Computed values

According to HSE06, Ba4Sr4Bi3SbTe2 in C2 has a calculated band-gap energy of 1.6 eV. As measured, MgNb2O6 (Pbcn) has an optical gap of 4.2 eV (single crystal, 15 K, optical absorption edge). At the r²SCAN level, MgNb2O6 in Pbcn shows a calculated band-gap energy of 4.1 eV. According to HSE06, MnPd15Se31I in P1 has a calculated band-gap energy of 0.0 eV. According to HSE06, BeIn2O4 in Pnma has a calculated band-gap energy of 3.6 eV. According to HSE06, LiAgCuMg4In2AlS10 in C2 has a calculated band-gap energy of 2.5 eV. According to r²SCAN+D4, Bi2Sb2Te3 in R-3m has a calculated band-gap energy of 0.0 eV. At the HSE06 level, LiScZr2N4 in R-3m shows a calculated band-gap energy of 2.3 eV. According to HSE06, Nd2GeS in C2/c (remark: 4f levels left out) has a calculated band-gap energy of 0.0 eV. At the r²SCAN+D4 level, Pt2B in P-3m1 shows a calculated band-gap energy of 0.0 eV. According to HSE06+D3, Cs2GaAsS in C2/m has a calculated band-gap energy of 2.6 eV. In experiments on NbS2 (P63/mmc), the band gap is 0 eV (a metal, no gap). At the r²SCAN+rVV10 level, NbS2 in Ama2 shows a calculated band-gap energy of 0.0 eV. At the r²SCAN+rVV10 level, PbSnTe2 in Pmc2_1 shows a calculated band-gap energy of 0.5 eV. According to r²SCAN, Li2AlB2 in Cmmm has a calculated band-gap energy of 0.0 eV. According to HSE06, SbAs3Se6 in P2_1/m has a calculated band-gap energy of 0.9 eV. Experimentally, Mg2PN3 (Cmc21) has a band gap of 5.3 eV (powder, N K-edge X-ray emission and absorption spectroscopy). According to HSE06, wurtzite-derived Mg2PN3 has a calculated band-gap energy of 5.1 eV. According to HSE06, Na4Rh2As4H in P4/mnc has a calculated band-gap energy of 0.0 eV.